Calculated properties

At the HSE06+D3 level, BaZnOS (Cmcm) shows a mean atomic volume of 18.7 Å^3/atom. Experimentally, it has a volume of 19.47 Å³/atom (240 K, diffraction).

According to vdW-DF3-opt2, α-Sb$_5$O$_7$I has a ΔH$_f$ of -1.31 eV/atom.

According to revPBE+D3, ErPt2 (Fd-3m) has a ΔH$_f$ of -1.05 eV/atom. As measured, ErPt2 (Fd-3m) has a formation enthalpy of -323.3 kJ/mol (powder, direct synthesis calorimetry).

According to r2SCAN-L, Pt$_2$Al$_3$ intermetallic (No. 164) has a mean atomic volume of 16.1 Å^3/atom.

At the HSEsol level, MgIn$_2$S$_4$ (magnesium indium sulfide) (No. 74) shows a mean atomic volume of 21.6 Å^3/atom. Experimentally, MgIn2S4 (Fd-3m) has a volume of 21.80 Å³/atom (diffraction).

According to r2SCAN-L, cryolite (Na$_3$AlF$_6$) has a lattice parameter a of 5.358 Å, a b lattice parameter of 5.580 Å, a lattice constant c of 9.357 Å and a unit cell parameter beta of 124.59 deg. Experiment gives it a = 5.392, b = 5.601, c = 7.756 Å (monoclinic alpha phase, powder, 5 K, P21/n setting, neutron diffraction, on the paper's own axes).

According to HSEsol, wurtzite-derived BeSiN$_2$ has a mean atomic volume of 8.2 Å^3/atom. In experiments on BeSiN2 (Pna21), the volume is 8.36 Å³/atom (diffraction).

At the vdW-DF-cx level, CoF$_2$ (cobalt fluoride) (No. 136) shows a stiffness matrix element C33 of 196 GPa, a stiffness matrix element C44 of 35.2 GPa and a stiffness matrix element C66 of 83.1 GPa.